| Crystal | Space group | Case | measured | Theory | Remark | Result |
|---|---|---|---|---|---|---|
| Ge1 P4 Rb4 Se12 | Pca21 | on the r2SCAN+rVV10 structure | Ge1 P4 Rb4 Se12 (orthorhombic): band gap 2.0 eV | HSE06 with spin-orbit coupling | - | calculated electronic band gap 2.20 eV |
| Heusler Pd2TiSn | Fm-3m | - | - | RPBE | - | magnetic moment per atom 0.00 μ_B/atom |
| zinc-blende BP | F-43m | - | volume 11.68 Å³/atom (diffraction) | LDA | - | mean atomic volume 11.3 Å³/atom |
| fluorite europium difluoride | - | - | a = 5.82 Å (powder) | AM05 | - | unit-cell edge length a 5.794 Å |
| La1 Pt1 | Cmcm | - | - | r²SCAN0 | - | mean atomic volume 25.3 Å³/atom |
| zircon-type bismuth orthovanadate | - | - | volume 14.63 Å³/atom (diffraction) | r²SCAN+D4 | - | mean atomic volume 14.2 Å³/atom |
| tetragonal CsAuI3 perovskite | I4/mmm | - | - | r2SCAN | - | ΔHf -0.83 eV atom⁻¹ |
| B3 Ba6 Bi1 S12 | P21/c | - | - | r²SCANh | - | calculated electronic band gap 3.52 eV |
| TaFe2 | P63/mmc | - | - | BEEF-vdW | - | mean atomic volume 13.2 Å³/atom |
| Mg2Cu | Fddd | - | a = 5.284, b = 9.07, c = 18.25 Å (diffraction, on the paper's own axes) | revTPSS | - | unit-cell edge length a 5.232 Å; b 8.921 Å; cell parameter along the c axis 18.189 Å |
| spinel CdIn2O4 | Fd-3m | - | - | revPBE | - | ΔHf -1.31 eV atom⁻¹ |
| ZnSO4·7H2O | P212121 | - | - | rVV10 | - | calculated smallest direct gap 4.57 eV |
| Cr3Si | Pm-3n | - | shear modulus 137 GPa, Young's modulus 351 GPa, Poisson's ratio 0.286 | r²SCANh | - | modulus of elasticity in shear (isotropic) 77.4 GPa; orientation-averaged Young's modulus 185 GPa; Poisson's ratio (polycrystalline average) 0.194 |
| Ruddlesden-Popper strontium orthotitanate | - | on the r2SCAN structure | formation enthalpy -2287.4 kJ/mol (298 K) | RPA | from hcp Ti | ΔHf -3.32 eV atom⁻¹ |
| antifluorite dirubidium oxide | - | - | a = 6.754 Å (fluorite or antifluorite type) | HSE06+D3 | - | unit-cell edge length a 6.603 Å |
| Ba2 Cu1 O6 Te1 | C2/m | - | - | r²SCAN+D3 | - | ΔHf -2.05 eV atom⁻¹ |
| NaBrO3 (sodium bromate) | P213 | - | C44 15.1 GPa (298 K, ultrasonic pulse superposition) | r²SCAN+D4 | - | elastic constant C33 66.7 GPa; elastic constant C44 17.3 GPa; elastic constant C66 17.3 GPa |
| delafossite LaCuO2 | R-3m | - | - | LDA | - | ΔHf -2.50 eV atom⁻¹ |
| perovskite YTiO3 | Pnma | - | a = 5.679 Å (293 K, diffraction, on the paper's own axes) | MS2 | - | unit-cell edge length a 5.707 Å; b 7.589 Å; cell parameter along the c axis 5.309 Å |
| orthorhombic lithium gallium sulfide | - | - | band gap 4.15 eV | PBE | - | calculated electronic band gap 2.94 eV |
| CdI2-type cobalt dibromide | - | - | a = 3.7, c = 6.13 Å (CdI2 type (C6)) | BLYP | it relaxed far from the starting structure | unit-cell edge length a 3.868 Å; cell parameter along the c axis 10.699 Å |
| CaF2 (calcium fluoride) | Fm-3m | - | bulk modulus 82.71 GPa (single crystal) | PET-OMAD, Reuss's bound at 300 K, on a structure that the potential relaxed and DFT didn't | - | B0 79 GPa |
| marcasite-type ruthenium diarsenide | - | on the r2SCAN structure | band gap 0.69 eV (powder, temperature-dependent resistivity) | HSE06 with spin-orbit coupling | - | calculated electronic band gap 0.97 eV |
| Mo3Sb7 (molybdenum antimonide) | Im-3m | - | - | vdW-DF2 | - | μ_spin(Mo) 0.00 Bohr magnetons |
| FeB-type titanium monosilicide | Pnma | - | formation enthalpy -39.2 kcal/mol (orthorhombic) | AM05 | - | ΔHf -0.87 eV atom⁻¹ |
| tetragonal cesium superoxide | I4/mmm | - | volume 24.55 Å³/atom (diffraction) | SCAN | - | mean atomic volume 23.2 Å³/atom |
| B1 cadmium(II) oxide | - | - | Debye temperature 415 K (cubic) | MS2 | - | longitudinal wave velocity vl 5.10 km s⁻¹; transverse sound velocity 2.47 km s⁻¹; Debye characteristic temperature 352 K |
| MnP-type iridium monosilicide | - | - | - | vdW-DF2 | - | calculated electronic band gap 0.00 eV |
| orthorhombic LuFeO3 | Pnma | - | optical gap 2.06 eV (orthorhombic perovskite, powder, UV-visible absorbance) | B3LYP | - | calculated smallest direct gap 3.57 eV |
| Y5Si3 | P63/mcm | - | a = 8.429, c = 6.352 Å (Mn5Si3 type) | LAK | - | unit-cell edge length a 8.508 Å; cell parameter along the c axis 6.434 Å |
| Ce1 Sn3 | Pm-3m | - | volume 26.14 Å³/atom (diffraction) | RPBE | - | mean atomic volume 27.1 Å³/atom |
| Mn5Si3-type Zr5Si3 | P63/mcm | - | a = 7.87, c = 5.54 Å (Mn5Si3 type) | r²SCAN+rVV10 | - | unit-cell edge length a 7.981 Å; cell parameter along the c axis 5.556 Å |